DFT results

We ran DFT-PBE on TiSiC2 (P3m1, trigonal) (under uniaxial strain of -1% in the [1-100] direction) (remark: doubtful: the k-points may have missed a band edge, or a crossing of bands) and found that its calculated band-gap energy is 1.12 eV.
We ran GW (G0W0 from PBE) on ordered Li2Se0.5S0.5 (R-3m, rhombohedral) (1/1 SL) and found that its calculated band-gap energy is 4.54 eV.
When SnSi5 (I-4m2) (+3% biaxial strain in the (001) plane) is calculated with DFT (LDA), the calculated band-gap energy is 0.00 eV.
We ran DFT-r2SCAN on ordered Cd0.5Zn0.5Te (R3m, rhombohedral) and found that its calculated band-gap energy is 1.31 eV.
When B3 aluminum arsenide is calculated with GW (G0W0 from PBE), the calculated band-gap energy is 2.02 eV. When it is measured, the band gap is 2.16 eV.
When Ba2NBr (R-3m, rhombohedral) is calculated with HSE06@PBE, the calculated band-gap energy is 2.07 eV.
We ran DFT-PBEsol on Nb3Ru2Al intermetallic (P4/mmm, tetragonal) and found that its calculated band-gap energy is 0.00 eV.
We ran DFT (LDA) on half-Heusler ScPdSb (F-43m) (at 1.5 GPa) and found that its calculated band-gap energy is 0.33 eV. As measured, ScPdSb (F-43m) at ambient pressure has a band gap of 0.23 eV.
When hexagonal lithium phosphide (biaxially strained by +1% in the (11-20) plane) is calculated with HSEsol, the calculated band-gap energy is 1.24 eV.
We ran PW91 on zinc-blende indium(III) phosphide (F-43m, cubic) (biaxially strained by +1% in the (111) plane) and found that its calculated band-gap energy is 0.29 eV. In experiments on unstrained InP (F-43m), the band gap is 1.35 eV (300 K).
We ran DFT-HSE06 on InAlP2 (P-4m2) (+1.6% uniaxial strain along [110], other dimensions held) and found that its calculated band-gap energy is 2.26 eV. Experimentally, Al0.5In0.5P (alloy, F-43m) has a smallest direct gap of 2.61 eV (film, 6e+17 carriers per cm³, p-type cladding layer in laser structure, photoreflectance).
When B4C3 (R-3m) is calculated with HSEsol, the calculated band-gap energy is 1.83 eV.